Computed values

| compound | symmetry | experiment | method | volume [Å³/atom] |
|---|---|---|---|---|
| rhombohedral InCrO3 | R3c | - | r2SCAN+U+rVV10 | 10.9 |
| monoclinic LuOAt | P2_1/c | - | r2SCAN+D4 | 24.9 |
| orthorhombic Sb4O5 | Imm2 | - | DFT (r2SCAN) | 20.9 |
| cubic Ni3PdBe4 | Im-3m | - | DFT (r2SCAN) | 9.4 |
| rhombohedral CuNbCl3F3 | R3 | - | r2SCAN+D4 | 21.7 |
| monoclinic BiAl(BO3)2 | C2 | - | hybrid DFT (HSE06) | 14.3 |
| RhIrP | P42/mmc | - | DFT (r2SCAN) | 14.1 |
| YPtAs | P63/mmc | - | r2SCAN+D4 | 20.0 |
| orthorhombic strontium tellurite | Ama2 | SrTeO3 (C2): volume = 17.89 Å³/atom (295 K, diffraction) | BEEF-vdW | 17.6 |
| rhombohedral Lu2Cd3Sn3 | R-3m | - | r2SCAN+rVV10 | 22.9 |
| SmAgSe2 | P3m1 | - | r2SCAN+rVV10 | 26.9 |
| tetragonal BaIn4 | I4/mmm | - | r2SCAN+rVV10 | 29.6 |
| hexagonal Zr6CoAs2 | P-62m | - | DFT (r2SCAN) | 19.4 |
| AgMo6S8 Chevrel phase | - | - | DFT (r2SCAN) | 18.3 |
| half-Heusler MgCuSb | - | volume = 19.55 Å³/atom (diffraction) | hybrid DFT (HSE06) | 19.9 |
| Tc2Al2Si | P-3m1 | - | DFT (r2SCAN) | 15.8 |
| trigonal BiHfSbO6 | P312 | - | DFT (r2SCAN) | 13.8 |
| rhombohedral potassium hydrogen sulfide | R3m | - | r2SCAN+rVV10 | 22.4 |
| cubic ScRh3C | Pm-3m | - | DFT (r2SCAN) | 13.5 |
| orthorhombic yttrium fluoride | Cmcm | YF3 (Pnma): volume = 11.95 Å³/atom (diffraction) | DFT (r2SCAN) | 11.6 |
| Na2Ca2N | P-3m1 | - | DFT (r2SCAN) | 28.7 |
| scheelite-type LiTbMo2O8 | I-4 | - | DFT (r2SCAN) | 12.2 |
| claudetite II (arsenic(III) oxide) | P2_1/c | volume = 15.41 Å³/atom (diffraction) | DFT (r2SCAN) | 16.3 |
| trigonal Mg2TiPd3 | P-3m1 | - | DFT (PBEsol) | 15.5 |